First-principles data

Formula	Symmetry	Case	Theory	Volume per atom [Å^3/atom]	expt.
WC-type molybdenum monocarbide	-	-	r²SCAN	10.3	-
GaAlN2	P3m1	-	r²SCAN	10.9	-
Sc3SiTe2	No. 12	-	r²SCAN	23.9	-
Fe2Ir3	No. 166	-	r²SCAN	13.5	-
Ca2BiGaO6	R3	-	r²SCAN	12.4	-
Mg3Fe20B6	Fm-3m	-	r²SCAN	10.8	-
MgTi4Co5	No. 166	treated as non-magnetic	r²SCAN	12.9	-
B2 DyZn	-	-	r²SCAN	22.3	-
Cu3InO6	No. 65	-	r²SCAN+U	10.4	-
NaScCl4	No. 60	-	r²SCAN+rVV10	24.6	volume 25.52 Å³/atom (diffraction)
MgIn2GeN4	No. 7	-	r²SCAN	13.5	-
Sc3AlC2	No. 194	-	r²SCAN	16.4	-